First-principles data

HSEsol gives LiGaGeSe4 (I-4) an average volume per atom of 24.6 Å^3/atom.

r2SCAN+rVV10 predicts that AuSnF3 (P21/m) has an average volume per atom of 15.0 Å^3/atom.

r2SCAN+rVV10 predicts that CuAu2GeP2 (P-1) has an average volume per atom of 17.8 Å^3/atom.

r2SCAN gives Y3AlH4 (P4/mmm) an average volume per atom of 14.8 Å^3/atom.

r2SCAN gives CoNi2Ge2 (P21/m) an average volume per atom of 12.6 Å^3/atom.

r2SCAN predicts that La2CuIn3 (P6/mmm) has an average volume per atom of 26.8 Å^3/atom.

r2SCAN+U+rVV10 gives Mn3Si2O9 (Cm) an average volume per atom of 11.3 Å^3/atom.

r2SCAN+U predicts that Y2NiSiO6 (P21/c) has an average volume per atom of 12.3 Å^3/atom.

r2SCAN+rVV10 predicts that MnP-type FeAs (Pnma) has an average volume per atom of 13.8 Å^3/atom. Experiment gives it a volume of 13.81 Å³/atom (diffraction).

r2SCAN gives LaMn3Au2 (P6/mmm) an average volume per atom of 20.1 Å^3/atom.

r2SCAN predicts that TiReO4 (Cmmm) has an average volume per atom of 10.7 Å^3/atom.

r2SCAN gives MoRh8 (P-6m2) an average volume per atom of 13.9 Å^3/atom.

r2SCAN predicts that Ba5LaRu2Nb8O30 (P4/m) has an average volume per atom of 13.7 Å^3/atom.

r2SCAN+rVV10 gives AlSbO3 (P4/nmm) an average volume per atom of 12.0 Å^3/atom.

r2SCAN+rVV10 gives Ti3CO3 (C2/m) an average volume per atom of 10.5 Å^3/atom.

r2SCAN gives SrNbO2 (P-1) an average volume per atom of 15.7 Å^3/atom.

r2SCAN gives BaMg2In2N4 (P63/mmc) an average volume per atom of 15.5 Å^3/atom.

r2SCAN gives BaGe2O4 (P-1) an average volume per atom of 18.6 Å^3/atom.

r2SCAN+U predicts that Cu4Fe2O5 (I-42d) has an average volume per atom of 14.2 Å^3/atom.

r2SCAN predicts that Mn2Ga5 (P4/mbm) has an average volume per atom of 14.8 Å^3/atom. When Mn2Ga5 (P4/mbm) is measured, the volume is 15.19 Å³/atom (293 K, diffraction).

r2SCAN gives Ga3AlO6 (R3) an average volume per atom of 9.3 Å^3/atom.

r2SCAN gives LiMg3Co4Mn8S16 (P-4m2) an average volume per atom of 20.6 Å^3/atom.

r2SCAN+rVV10 predicts that Zr2PtSb4 (C2/m) has an average volume per atom of 23.3 Å^3/atom.

r2SCAN predicts that Nb2V5CrBeB4 (P4/mcc) has an average volume per atom of 11.0 Å^3/atom.

r2SCAN gives MnPd8 (I4/mmm) an average volume per atom of 14.9 Å^3/atom.

r2SCAN+U predicts that La2TbTiO6 (Pmc21) has an average volume per atom of 14.1 Å^3/atom.

r2SCAN gives Hf3Au4In5 (P-43m) an average volume per atom of 22.5 Å^3/atom.

r2SCAN+rVV10 predicts that ScAlSe3 (C2/m) (no spin) has an average volume per atom of 25.1 Å^3/atom.

r2SCAN gives CuGe3 (P63/mmc) an average volume per atom of 19.9 Å^3/atom.

r2SCAN+U predicts that NaFe4In2SbO12 (Pmma) has an average volume per atom of 11.7 Å^3/atom.

r2SCAN predicts that Rh2Nb4O15 (C2/c) has an average volume per atom of 11.6 Å^3/atom.

r2SCAN predicts that ScGa5As (Cmcm) has an average volume per atom of 20.2 Å^3/atom.